crystal, space group, method, remark, result, measured
Li4TcH6, C2/c, r2SCAN, -, nearest neighbours (Tc–H) 1.77 Å; nearest neighbours (Li–H) 1.98 Å, -
hexagonal sodium arsenide, P63cm, r2SCAN, -, distance to the next valence band 0.00 eV, -
tetragonal TaPdAl, I4mm, r2SCAN, "metallic, and in good metals electrons carry most of the heat", electronic thermal conductivity by Wiedemann Franz at 300 K 49 W/(m K); bulk over shear modulus 2.16; longitudinal sound speed 5.22 km/s; transverse sound speed 2.79 km/s; mean sound speed 3.12 km/s; Debye temperature 373 K; minimum lattice thermal conductivity 0.97 W/(m K), -
Y8Ag2Zn, C2/m, r2SCAN, -, mean Bader basin volume (Y) 22.9 Å³; mean Bader basin volume (Ag) 41.2 Å³; mean Bader basin volume (Zn) 41.4 Å³, -
tetragonal ordered YPd2In0.5Ga1.5, P-4m2, r2SCAN, -, width of hyperbolic range 0.00 eV; mean interband ε2 from 800 to 2500 nm 38, -
rhombohedral bismuth triiodide, -, r2SCAN+rVV10, -, shear modulus 6.9 GPa; Young's modulus 17.4 GPa; Poisson ratio 0.26; density 5.70 g/cm³; hydrostatic bulk modulus 11.9 GPa; universal anisotropy index 0.74, "density 5.64 g/cm³ (293 K), bulk modulus 14 GPa (trigonal layered R-3, synchrotron XRD in diamond anvil cell)"
tetragonal LaIr2SnSb, P4/nmm, r2SCAN, -, volume 22.0 Å³ per atom, -
NaLaI4, P2/m, HSE06, -, calculated least direct gap 3.33 eV; calculated band gap with spin-orbit coupling 3.04 eV; calculated least direct gap with spin-orbit coupling 3.04 eV, -
orthorhombic BaCu2GaAl2, Cmcm, r2SCAN, -, states at the Fermi level per eV per atom of its element (Ba 5d) 0.36; states at the Fermi level per eV per atom of its element (Cu 3d) 0.061; states at the Fermi level per eV per atom of its element (Ga 4s) 0.014; states at the Fermi level per eV per atom of its element (Ga 4p) 0.10; states at the Fermi level per eV per atom of its element (Al 3p) 0.27, -
triclinic CsBe2(HPO4)(PO4), P-1, HSE06, -, calculated least direct gap 7.56 eV; calculated band gap with spin-orbit coupling 7.56 eV, -
C14H15BrN2O, P-1, r2SCAN+rVV10, -, energy above hull 207 meV/atom; cohesive energy 4.86 eV/atom; density 1.67 g/cm³, -
orthorhombic AgGa3Al, Pmma, r2SCAN, -, volume 18.0 Å³ per atom, -
monoclinic Ca2CoWO6, C2/m, r2SCAN+U, -, mean Bader basin volume (Ca) 11.8 Å³; mean Bader basin volume (Co) 8.8 Å³; mean Bader basin volume (W) 8.3 Å³; mean Bader basin volume (O) 12.8 Å³, -
monoclinic CdTiGeO5, C2/c, r2SCAN, -, mean Bader basin volume (Cd) 14.7 Å³; mean Bader basin volume (Ti) 6.8 Å³; mean Bader basin volume (Ge) 7.7 Å³; mean Bader basin volume (O) 13.3 Å³, -
tetragonal La5Ir2In, I4/mcm, r2SCAN, -, mean Bader charge (La) 1.16 e; mean Bader charge (Ir) -1.99 e; mean Bader charge (In) -1.82 e, -
triclinic TaP4S5Cl5, P-1, r2SCAN+rVV10 shifted to the HSE06 gap, -, onset of direct absorption at 1 per μm 2.94 eV; calculated onset above band gap 0.05 eV; onset of direct absorption at 10 per μm 3.73 eV; direct absorption at 589 nm 0.00 per μm; efficiency of an ideal solar cell 0.5 μm thick by direct absorption 5.4 %, -
rhombohedral Cd3GeCl8, R-3m, HSE06, -, calculated band gap 3.81 eV, -
tetragonal NbPt9In2, P4/mmm, r2SCAN, -, colour CIELAB (L*) 84; colour CIELAB (a*) -2; colour CIELAB (b*) 3; colour CIELAB (C*) 4, -
monoclinic RuO(SO4), C2/c, r2SCAN, -, bulk modulus 89 GPa, -
Ba2InSe4, P21/m, r2SCAN+rVV10, -, "electrons per atom (filled shells, Ba 5p) 6.0; band centre from the Fermi level (filled shells, Ba 5p) -12.98 eV; electrons per atom (filled shells, In 5s) 1.0; band centre from the Fermi level (filled shells, In 5s) -6.73 eV; electrons per atom (filled shells, In 5p) 1.8; electrons per atom (filled shells, Se 4p) 4.9", -
tetragonal Hf2PdGa, P4/mmm, r2SCAN, -, "electrons per atom (filled shells, Hf 5d) 3.0; band centre from the Fermi level (filled shells, Hf 5d) -2.22 eV; electrons per atom (filled shells, Pd 4d) 9.2; band centre from the Fermi level (filled shells, Pd 4d) -3.76 eV; electrons per atom (filled shells, Ga 4s) 1.1; band centre from the Fermi level (filled shells, Ga 4s) -6.90 eV", -
orthorhombic TiPt6Cu5, Cmmm, r2SCAN, -, interband ε2 (0.5 eV) 77; interband ε2 (0.75 eV) 51; interband ε2 (1 eV) 41; interband ε2 (1.25 eV) 34; interband ε2 (1.5 eV) 33; interband ε2 (2 eV) 27, -
orthorhombic copper zinc germanium sulfide, -, r2SCAN, -, gap slope with pressure 52.7 meV/GPa; calculated gap slope with log volume -4.33 eV; calculated least direct gap slope with log volume -4.33 eV; hydrostatic bulk modulus 82.1 GPa, -
rhombohedral Zr2V3Mo, R-3m, r2SCAN, -, mean spins with what they induce (V) 0.74 μB, -